DFT results

compound, symmetry, system, method, remark, result, measured
Al5PSb4, I-4, "neutral Al vacancy (next to 1 P and 3 Sb), 40-atom cell", HLE17, -, calculated widest gap near the Fermi level 1.506 eV; calculated gap between filled and empty levels 0.000 eV, -
ordered GaAs0.5Sb0.5, "Pmn21, no. 31", -, HSEsol, -, calculated widest gap near the Fermi level 0.787 eV; calculated gap between filled and empty levels 0.787 eV, "GaAs0.5Sb0.5 (alloy, F-43m): band gap 0.81 eV"
brownmillerite-type Al2Ca2O5, -, "Pd_Al defect (4-fold site), 1 in every 8 substituted", DD-RSH-CAM, doubtful, calculated widest gap near the Fermi level 3.654 eV, -
B4 MgSe, -, "Sb_Mg defect, 1 in every 24 substituted", HSE06, -, calculated widest gap near the Fermi level 1.346 eV; calculated gap between filled and empty levels 1.346 eV; net spin moment of the cell 1 μB; largest spin moment on one atom 0.404 μB, "undoped MgSe (zincblende, F-43m): band gap 4.0 eV"
LiGeSe2, P-1, "S substituting for Se (site 3 of 6), 1 in 24", PBEsol, -, calculated widest gap near the Fermi level 1.113 eV; calculated gap between filled and empty levels 1.113 eV, undoped LiGeSe2 (P-1): band gap 2.08 eV (UV-visible-NIR diffuse reflectance)
SnSi11 (tin silicide), "P31m, no. 157", "Si_i⁰ defect, 36-atom supercell", HSE06, -, calculated widest gap near the Fermi level 0.551 eV; calculated gap between filled and empty levels 0.000 eV, -
wolframite WNiO4, -, "Na_W defect, 1 in every 4 substituted", HSE06, not the ground state, calculated widest gap near the Fermi level 0.618 eV; calculated gap between filled and empty levels 0.573 eV; net spin moment of the cell 5 μB; largest spin moment on one atom 1.028 μB, "undoped WNiO4 (wolframite, P2/c): band gap 2.97 eV"
HgZnTe2, Pmn21, "Se substituting for Te (next to 3 Hg and 1 Zn), 1 in 16", HSE06, -, calculated widest gap near the Fermi level 0.858 eV; calculated gap between filled and empty levels 0.858 eV, -
Sn2Pb3S2Se3, "R3m, no. 160", -, HSE06, -, calculated widest gap near the Fermi level 0.445 eV; calculated gap between filled and empty levels 0.445 eV, -
Cd3SSeTe, "Cc, no. 9", -, DD-RSH-CAM, -, calculated widest gap near the Fermi level 1.898 eV; calculated gap between filled and empty levels 1.898 eV, -
InGaSeTe, P63mc, "Cd substituting for In, 1 in 8", HSE06+D3(BJ), -, calculated widest gap near the Fermi level 0.790 eV; calculated gap between filled and empty levels 0.000 eV, -
Al2BAs3, "I-4m2, no. 119", "Si_B defect, 1 in every 5 substituted", r2SCAN, -, calculated widest gap near the Fermi level 0.984 eV; calculated gap between filled and empty levels 0.000 eV, -
SiS2, "P21/c, no. 14", "In_Si defect, 25% In doping", HSE06+D3(BJ), -, calculated widest gap near the Fermi level 2.144 eV; calculated gap between filled and empty levels 1.042 eV; net spin moment of the cell 1 μB; largest spin moment on one atom 0.367 μB, -
MgO2 (magnesium oxide), "Pa-3, no. 205", "Ir_Mg defect, 1 in every 8 substituted", r2SCAN, -, calculated widest gap near the Fermi level 1.445 eV; calculated gap between filled and empty levels 0.000 eV, "MgO2 (Pa-3): optical gap 4.41 eV (nanostructure, UV-Vis absorption)"
AsNbO4, "P21, no. 4", -, HSE06, -, calculated widest gap near the Fermi level 4.142 eV; calculated gap between filled and empty levels 4.142 eV, -
ordered CdSe0.75Te0.25, "Amm2, no. 38", -, HISS, -, calculated widest gap near the Fermi level 1.510 eV; calculated gap between filled and empty levels 1.510 eV, -
OsBaTeO6, "P312, no. 149", "Ne_i⁰ defect, 27-atom supercell", PBEsol, doubtful, calculated widest gap near the Fermi level 0.369 eV, -
ordered ZnS0.25Te0.75, "R3m, no. 160", "P_Te defect (site 2 of 3), 1 in every 12 substituted", HSE06, -, calculated widest gap near the Fermi level 1.511 eV; calculated gap between filled and empty levels 0.000 eV, -
Cd2Pb2SSe3, "P1, no. 1", "V_Se⁰ defect (site 1 of 3), 32-atom supercell", HSE06, -, calculated widest gap near the Fermi level 1.379 eV; calculated gap between filled and empty levels 1.379 eV, -
hawleyite (CdS), -, "Re_Cd defect, 1 in every 16 substituted", r2SCAN, -, calculated widest gap near the Fermi level 1.484 eV; calculated gap between filled and empty levels 0.000 eV, "undoped CdS (sphalerite, F-43m): band gap 2.42 eV (298 K)"
geikielite (TiMgO3), "R-3, no. 148", "Fe_Ti defect, 1 in every 8 substituted", HSE06, doubtful, calculated widest gap near the Fermi level 2.856 eV, "undoped TiMgO3 (geikielite, R-3): band gap 3.7 eV"
MgVO3 (magnesium vanadium oxide), "Cmcm, no. 63", -, HSE06, doubtful, calculated widest gap near the Fermi level 4.028 eV, -
2H-GaS, -, "Na_Ga defect, 1 in every 16 substituted", vdW-DF-C09, -, calculated widest gap near the Fermi level 0.537 eV; calculated gap between filled and empty levels 0.537 eV, "undoped GaS (beta polytype, hexagonal, P63/mmc): band gap 2.59 eV (77 K)"
CaTiF6 (calcium titanium fluoride), "Fm-3m, no. 225", "Cl_F defect, 1 in every 24 substituted", optB86b-vdW, -, calculated widest gap near the Fermi level 3.272 eV; calculated gap between filled and empty levels 3.272 eV, -
AgMg2O6I, "R3, no. 146", "Mg_i⁰ defect, 40-atom supercell", HSE06, doubtful, calculated widest gap near the Fermi level 1.792 eV, -
Al6As5Sb, P-4m2, "Be substituting for Al (site 3 of 3), 1 in 12", r2SCAN+D3(BJ)-ATM+SOC, -, calculated widest gap near the Fermi level 0.978 eV; calculated gap between filled and empty levels 0.000 eV, -
Mg3CdZn3O7 (magnesium cadmium zinc oxide), "Cm, no. 8", "V_O⁰ defect (site 1 of 7), 28-atom supercell", HISS, -, calculated widest gap near the Fermi level 3.020 eV; calculated gap between filled and empty levels 3.020 eV, -
Mg2SiO4, "P-3m1, no. 164", -, HSE06, -, calculated widest gap near the Fermi level 6.701 eV; calculated gap between filled and empty levels 6.701 eV, "Mg2SiO4 (forsterite, Pnma): band gap 8.8 eV (298 K, approximate value)"
ZnIn2SnO6 (zinc indium tin oxide), "R3, no. 146", "In_i⁰ defect, 40-atom supercell", r2SCAN+D3(BJ)-ATM, -, calculated widest gap near the Fermi level 0.916 eV; calculated gap between filled and empty levels 0.000 eV, -
Zn3Mo2O9 (zinc molybdenum oxide), "P21/m, no. 11", -, optPBE-vdW, -, calculated widest gap near the Fermi level 2.955 eV; calculated gap between filled and empty levels 2.955 eV, -
Rb4Cl3Br, I4/mmm, -, DD-r2SCANH, -, calculated widest gap near the Fermi level 8.119 eV; calculated gap between filled and empty levels 8.119 eV, -
Ag2S2O7, "P-1, no. 2", -, HSE06, -, calculated widest gap near the Fermi level 3.941 eV; calculated gap between filled and empty levels 3.941 eV, -